First-principles data

In experiments on unstrained RuAl (Pm-3m), the volume is 13.39 Å³/atom (diffraction). Calculations on B2 RuAl ((111) in-plane biaxial strain of +2%) with CHGNet 0.3.0 (machine-learned potential) yield a volume of 14 Å³ per atom.
Calculations on Hf3Zr3N4 [Cm] (-2% uniaxial strain along [001]) with DFT (PBEsol) yield a density of states within about 0.2 eV of the Fermi level of 0.439 states/eV per atom, an energy relative to the unstrained cell of 5.098 meV/atom and a uniaxial stress, positive in tension of -6.122 GPa.
Calculations on AlB7P8 [Imm2] with DFT-LDA (remark: doubtful: it includes the strain energy of another functional's geometry) yield an energy of formation of 0.2 eV per atom.
Calculations on ordered In0.25Ga0.75Se0.5S0.5 [P3m1] with HSEsol yield a theoretical smallest direct gap of 1.721 eV.
With PW91, we obtain for Sc4In3N7 [R-3m] (R-3m-ordered, unlike-pair fraction 14%) a theoretical band gap of 0.6 eV.
With SCAN, we obtain for ScAlO3 [R3c] (remark: doubtful) a mean electron mass of 2.69 electron masses.
Calculations on Ta3W2C5 [R-3m] (P = 2 GPa) with WC (remark: doubtful) yield a density of states within about 0.2 eV of the Fermi level of 0.325 states/eV per atom.
Calculations on Be5Pd [F-43m] with DFT (PBE) yield a Poisson's ratio (Hill average) of 0.162, a longitudinal speed of sound in a polycrystal of 8.287 km/s, a transverse speed of sound in a polycrystal of 5.263 km/s and an elastic Debye temperature of 830.5 K.
Calculations on a sheet of InSbSeTe2 with PBE+D3(BJ) (remark: doubtful) yield an electron affinity of 4.4 eV.
Calculations on Sn5Ge4Si [Cm] with PET-OMat-S (machine-learned potential) yield a bulk modulus of 45 GPa.
As measured, unstrained CuGaS2 (I-42d) has a volume of 18.75 Å³/atom (diffraction). With DFT (PBE), we obtain for CuGaS2 [P3m1] ((0001) in-plane biaxial strain of -1.5%) a volume of 19 Å³ per atom.
With PET-OMAD-S (machine-learned potential), we obtain for MgBeSe4 [P2_1/c] a shear modulus (Hill average) of 41.52 GPa, a Young's modulus (Hill average) of 102.6 GPa, a Poisson's ratio (Hill average) of 0.236, a longitudinal speed of sound in a polycrystal of 4.885 km/s, a transverse speed of sound in a polycrystal of 2.872 km/s and an elastic Debye temperature of 353.9 K.
With DFT (PBE), we obtain for TiNb3Co8 [P-4m2] (remark: doubtful: it includes the strain energy of another functional's geometry) an energy of formation of -0.1 eV per atom.
Calculations on PbSi5C5Sn [P3m1] with MACE-MPA-0 (machine-learned potential) yield a shear modulus (Hill average) of 38.05 GPa, a Young's modulus (Hill average) of 100.3 GPa, an elastic constant C11 of 257.8 GPa, an elastic constant C12 of 85.17 GPa, an elastic constant C13 of 22.50 GPa and an elastic constant C33 of 127.7 GPa.
With DFT (PBE), we obtain for Cs2PtCl3I3 [R3m] a volume of 40 Å³ per atom.
With DFT (PBE), we obtain for a two-dimensional structure of Pt3SSe5 (remark: doubtful) an electron affinity of 4.5 eV.
With HSE06 hybrid DFT, we obtain for a sheet of CoBr2 a net moment of 1.0 μB per atom.
Calculations on WTiO4 [Cmmm] with DFT-LDA (remark: doubtful: it includes the strain energy of another functional's geometry) yield an energy of formation of -2.8 eV per atom.
Calculations on kesterite Cu2ZnSnS4 ((001) in-plane biaxial strain of +0.8%) with DFT (PBE) yield a theoretical smallest direct gap of 0.168 eV.
With r2SCAN meta-GGA, we obtain for Ta2W3N5 [Cm] ((010) in-plane biaxial strain of +1.5%) a volume of 11 Å³ per atom.
Experimentally, Si (Fd-3m) has a volume of 20.02 Å³/atom (300 K, diffraction). Calculations on R8 Si with PET-OMAD-S (machine-learned potential) yield a volume of 18 Å³ per atom.
With DFT (PBEsol), we obtain for WRuO4 [Cmmm] ((100) in-plane biaxial strain of -0.75%) a lattice constant a of 6.775 Å, a lattice constant b of 6.779 Å, a lattice constant c of 2.759 Å, a density of 9.144 g/cm³, a mean distance to the nearest neighbour of 1.945 Å and a shortest distance from O to its first shell of neighbours of 1.924 Å.
Calculations on CaSnHfTiO6 [F-43m] with MACE-MPA-0 (machine-learned potential) yield a volume of 13 Å³ per atom.
With MEAM (force field), we obtain for MnFe3 [P4/mmm] ((110) in-plane biaxial strain of +2%) an energy relative to the unstrained cell of 6.452 meV/atom and a mean in-plane stress, positive in tension of 4.329 GPa.
Calculations on TaVS5 [Pmn2_1] with DFT (PBE) yield a volume of 31 Å³ per atom.
With PET-OMat-S (machine-learned potential), we obtain for W3Ge2Si4 [Cm] ((100) in-plane biaxial strain of +1.5%) an energy relative to the unstrained cell of 9.054 meV/atom and a mean in-plane stress, positive in tension of 6.566 GPa.
With DFT (PBEsol), we obtain for Sr2CaGa3Si3H3 [R3] a theoretical band gap of 0.2 eV.
Calculations on Ta4V2C3N3 [P-62m] with SevenNet-l3i5 (machine-learned potential) (remark: without LO-TO splitting) yield a top optical phonon of 704 cm⁻¹.
As measured, unstrained Sb (R-3m) has a volume of 30.14 Å³/atom (diffraction). Calculations on rhombohedral Sb ((0001) in-plane biaxial strain of +2%) with DFT-LDA yield a volume of 30 Å³ per atom.
Calculations on OsMnCoSi [F-43m] with MACE-MPA-0 (machine-learned potential) yield a lowest optical phonon at the zone centre (negative if imaginary) of 190.7 cm⁻¹.
With r2SCAN meta-GGA, we obtain for pyrochlore Bi2Os2O7 ((001) in-plane biaxial strain of +0.75%) a density of 10.74 g/cm³, a mean distance to the nearest neighbour of 2.075 Å, a shortest distance from Os to its first shell of neighbours of 2.006 Å, a longest distance from Os to its first shell of neighbours of 2.012 Å and a strain normal to the (001) plane of -0.698 %.
With HSE06 hybrid DFT, we obtain for CuInW2O8 [P2] a theoretical band gap of 1.5 eV.